First-principles data

As2W (C2/m, no. 12), +1% (001) biaxial strain / MS-B86bl / volume 17.0 Å³/atom
AgLaOSe (P4/nmm, no. 129), [001] axis strained uniaxially by +1% / MACE-MPA-0 (machine-learned potential) / volume 20.2 Å³/atom
Hf2N3Y (P-3m1, no. 164), [0001] axis strained uniaxially by +1% / SevenNet-0 (machine-learned potential) / volume 12.6 Å³/atom
MnRh2Sc (P4/mmm, no. 123) / HSE12s / volume 15.4 Å³/atom
TaW4 (I4/m, no. 87) / optB88-vdW / volume 16.4 Å³/atom
CdS (P3121, no. 152) / Stillinger-Weber (force field) / volume 24.3 Å³/atom [expt.: CdS (F-43m): volume = 24.81 Å³/atom (diffraction)]
Al3Au2Cu (P-3m1, no. 164) / r²SCAN / volume 15.3 Å³/atom
Mg4Cl3FAt4 (I-42m) / r²SCAN+rVV10+SOC / volume 27.5 Å³/atom
CuLi2P (F-43m, no. 216) / r²SCAN / volume 11.7 Å³/atom [expt.: CuLi2P (P-3m1): volume = 13.68 Å³/atom (diffraction)]
AlNTi2 (P63/mmc, no. 194) / LDA / volume 12.5 Å³/atom
AlGaSe3TeZn (P1, no. 1) / PBEsol+U / volume 25.0 Å³/atom
AgGaMg6 (I4/mmm, no. 139) / GGA-PBEsol / volume 20.4 Å³/atom
Al2Ga4InN7 (R3m, no. 160) / r²SCAN / volume 9.5 Å³/atom
Mo4S3SeTe4 (P3m1), +1.6% biaxial strain in the (0001) plane / r²SCAN+rVV10 / volume 22.4 Å³/atom
In6P5Sb (P3m1) / r²SCAN / volume 27.2 Å³/atom
Al3AsSb2 (I-4m2, no. 119), -1.2% (001) biaxial strain / GGA-PBEsol / volume 26.6 Å³/atom
HfAuZn2 (Fm-3m) / HSEsol+SOC / volume 15.9 Å³/atom
GeHf2 (I4/mcm, no. 140), -3% (001) biaxial strain / r²SCAN / volume 18.4 Å³/atom
yuanjiangite (AuSn), -2.4% (0001) biaxial strain / r²SCAN+D3(BJ) / volume 21.8 Å³/atom [expt.: unstrained AuSn (P63/mmc): volume = 22.35 Å³/atom (diffraction)]
PSr2 (R-3m, no. 166) / HSE06+D3(BJ) / volume 39.7 Å³/atom
Ir2PdZn4 (I4/mmm, no. 139) / LDA / volume 14.4 Å³/atom
Br3CsMg (P63/mmc, no. 194) / r²SCAN / volume 33.2 Å³/atom
BaCrO6SrTa (F-43m, no. 216) / HSE (remark: not the ground state) / volume 12.6 Å³/atom
BaHInSn (P3m1, no. 156) / PET-OMat-S (machine-learned potential) / volume 27.1 Å³/atom
GePbSi6 (Amm2, no. 38) / PET-OMat-S (machine-learned potential) / volume 23.0 Å³/atom
Ag2GeHgSe2Te2 (C2, no. 5) / MACE-MPA-0 (machine-learned potential) / volume 30.4 Å³/atom
Al3CuIrNiZr3 (P-6, no. 174) / GGA-PBEsol / volume 16.3 Å³/atom
Cu2Se4SnZn (P-42m, no. 111) / WC / volume 23.4 Å³/atom [expt.: Cu2Se4SnZn (I-42m): volume = 22.93 Å³/atom (diffraction)]
B2Ti3 (P4/mbm, no. 127) / GGA-PBEsol / volume 11.5 Å³/atom
Si3C2 (Cm), +1.6% biaxial strain in the (001) plane / MEAM (force field) (remark: doubtful: it relaxed to a cell whose proportions differ from the given one's by over 8%) / volume 12.1 Å³/atom
Cu4HfTe4 (I-42m) / BEEF-vdW / volume 26.0 Å³/atom
Sc9Hf2Zr (Immm) / SevenNet-0 (machine-learned potential) / volume 23.7 Å³/atom